DFT results

As measured, unstrained AlP (zincblende, F-43m) has an electron mobility of 80 cm²/(V s) (300 K, high-purity). We ran PBEsol on HSE06 bands + spin-orbit coupling on zincblende aluminum phosphide (+1% biaxial strain in the (001) plane) and found that its electron mobility at 300 K (mean over directions) is 619.2 cm²/(V s), its electron mobility at 300 K (in the strained plane, on average) is 778.9 cm²/(V s), its electron mobility at 300 K (normal to the strained plane) is 299.9 cm²/(V s), its hole mobility at 300 K (mean over directions) is 150.1 cm²/(V s), its hole mobility at 300 K (in the strained plane, on average) is 139.8 cm²/(V s) and its hole mobility at 300 K (normal to the strained plane) is 170.9 cm²/(V s). When ScInAlN3 in P3m1 is calculated with DFT (PBE), the hole mass (harmonic mean over directions) is 0.704 m_e. When HfMoCO in P3m1 (on the lattice of HfMoCN) is calculated with PW91, the density of states within about 0.2 eV of the Fermi level is 0.442 states/eV per atom and the mean Fermi velocity is 2.430 10⁵ m/s. When ScInAl2N4 in #99 is calculated with DFT (PBEsol), the density is 5.437 g/cm³, the mean distance to the nearest neighbour is 2.015 Å, the lattice constant a is 3.099 Å, the lattice constant c is 8.581 Å and the mean distance from the In site to its 6 nearest neighbours is 2.235 Å. When Si2GeSn in #42 is calculated with GFN1-xTB (tight binding), the volume is 26 Å³/atom. When fluorite-type PtAl2 in Fm-3m is calculated with MEAM (force field) (remark: without LO-TO splitting), the highest zone-center phonon frequency is 400 cm-1. We ran DFT (PBEsol) on CdMgSSe in #160 and found that its volume is 25 Å³/atom. When ZnGeN2 (zinc germanium nitride) in #166 (+0.5% biaxial strain in the (0001) plane) is calculated with DFT (PBEsol), the elastic constant C33 is 412.3 GPa, the elastic constant C44 is 52.63 GPa, the energy relative to the unstrained cell is 0.562 meV/atom, the mean in-plane stress, positive in tension is 2.610 GPa, the Poisson's ratio (Hill average) is 0.297 and the longitudinal speed of sound in a polycrystal is 6.856 km/s. When SrZn5 in #191 (on the lattice of SrAg5) is calculated with DFT (PBEsol), the resistivity times mean free path, ρλ (along c) is 10.83 10⁻¹⁶ Ω m². We ran DFT (PBE) on Ru3Ag in #123 and found that its lowest optical phonon at the zone centre (negative if imaginary) is 101.1 cm⁻¹. We ran DFT-LDA on TiTaC2 in #123 (on the lattice of ZrTaC2) and found that its density of states within about 0.2 eV of the Fermi level is 0.329 states/eV per atom and its mean Fermi velocity is 6.316 10⁵ m/s. When Heusler TiCu2In in #225 is calculated with r2SCAN meta-GGA, the density of states within about 0.2 eV of the Fermi level is 0.447 states/eV per atom and the mean Fermi velocity is 4.783 10⁵ m/s. We ran DFT (PBE) on TaVMoP3 in P-6 and found that its density of states within about 0.2 eV of the Fermi level is 0.476 states/eV per atom. When rocksalt lanthanum monosulfide is calculated with DFT-LDA, the density of states within about 0.2 eV of the Fermi level is 0.543 states/eV per atom, the mean Fermi velocity is 7.233 10⁵ m/s, the shear modulus (Hill average) is 44.76 GPa, the Young's modulus (Hill average) is 116.2 GPa, the elastic constant C11 is 236.7 GPa and the elastic constant C12 is 25.38 GPa. In experiments on CoGe (P213), the Debye temperature is 403 K (calorimetric, T^3 term of the low-temperature heat capacity). We ran MACE-MPA-0 (machine-learned potential) on CoGe (cobalt monogermanide) in #221 and found that its longitudinal speed of sound in a polycrystal is 4.946 km/s, its transverse speed of sound in a polycrystal is 1.834 km/s and its elastic Debye temperature is 271.2 K. Measurements on LaAuGe (P63mc) find a volume of 23.45 Å³/atom (diffraction). We ran r2SCAN meta-GGA on LaAuGe in P63mc and found that its volume is 24 Å³/atom. As measured, BeSO4 (I-4) has a volume of 11.59 Å³/atom (diffraction). We ran DFT-LDA on alpha-beryllium sulfate and found that its volume is 11 Å³/atom. Measurements on CdS (P63mc) find a thermal conductivity of 0.16 W/(cm K) (283 K). We ran PET-OMat-S (machine-learned potential) on zincblende cadmium sulfide in #216 and found that its mean lattice thermal conductivity at 300 K is 17.52 W/(m K) and its mean lattice thermal conductivity at 300 K with a single isotope of each element is 18.42 W/(m K). We ran DFT (PBEsol) on Mo2RuCu in #99 and found that its bulk modulus is 264 GPa. We ran r2SCAN meta-GGA on gamma-titanium aluminide and found that its resistivity times mean free path, ρλ (along c) is 10.73 10⁻¹⁶ Ω m². When AuNi2Si in #225 is calculated with DFT (PBEsol), the volume is 12 Å³/atom. When MoIrCo2 in P4/mmm is calculated with DFT (PBEsol), the elastic constant C12 is 243.8 GPa, the elastic constant C13 is 218.3 GPa, the elastic constant C33 is 462.4 GPa, the elastic constant C44 is 214.6 GPa, the largest spin moment on one atom is 0.365 μB and the Poisson's ratio (Hill average) is 0.271. As measured, CuAlSe2 (I-42d) has a bulk modulus of 84 GPa (chalcopyrite). When chalcopyrite copper aluminum diselenide is calculated with DFT (PBEsol), the bulk modulus is 73 GPa. We ran PET-OMAD-S (machine-learned potential) on Hg2ZnTe3 in I-4m2 (remark: without LO-TO splitting) and found that its highest zone-center phonon frequency is 172 cm-1. Measurements on VB2 (P6/mmm) find a Young's modulus of 510 GPa. When AlB2-type VB2 in P6/mmm is calculated with DFT (PBEsol), the density of states within about 0.2 eV of the Fermi level is 0.391 states/eV per atom, the mean Fermi velocity is 5.065 10⁵ m/s, the shear modulus (Hill average) is 257.0 GPa, the Young's modulus (Hill average) is 599.8 GPa, the elastic constant C11 is 713.4 GPa and the elastic constant C12 is 126.3 GPa. When Sc4NiPd3Sb4 in P-43m is calculated with DFT-LDA, the volume is 20 Å³/atom. In the lab, HfSiO4 (I41/amd) shows a volume of 10.73 Å³/atom (diffraction). We ran r2SCAN meta-GGA on hafnon (hafnium silicate) and found that its volume is 11 Å³/atom. As measured, NaBr (Fm-3m) has a volume of 26.65 Å³/atom (305 K, diffraction). When rocksalt sodium bromide in #225 is calculated with DFT (PBEsol), the volume is 26 Å³/atom. When ScGaAlN3 in #107 is calculated with DFT (PBEsol), the lattice constant a is 3.048 Å, the lattice constant c is 12.61 Å, the density is 5.205 g/cm³, the mean distance to the nearest neighbour is 2.030 Å, the shortest distance from Sc to its first shell of neighbours is 2.157 Å and the longest distance from Sc to its first shell of neighbours is 2.192 Å. When Co2P in Fm-3m (on the lattice of Ir2P) is calculated with DFT (PBEsol), the mean distance to the nearest neighbour is 2.396 Å and the mean distance from the Co site to its 4 nearest neighbours is 2.396 Å. When NiAs-type vanadium phosphide is calculated with DFT (PBEsol), the density of states within about 0.2 eV of the Fermi level is 0.600 states/eV per atom, the Drude plasma energy (mean over directions) is 3.206 eV, the Drude plasma energy (in the basal plane) is 2.933 eV, the Drude plasma energy (along c) is 3.690 eV, the resistivity times mean free path, ρλ (mean over directions) is 14.51 10⁻¹⁶ Ω m² and the resistivity times mean free path, ρλ (in the basal plane) is 15.58 10⁻¹⁶ Ω m². We ran DFT (PBEsol) on ZrC2 in #191 and found that its resistivity times mean free path, ρλ (along c) is 8.134 10⁻¹⁶ Ω m².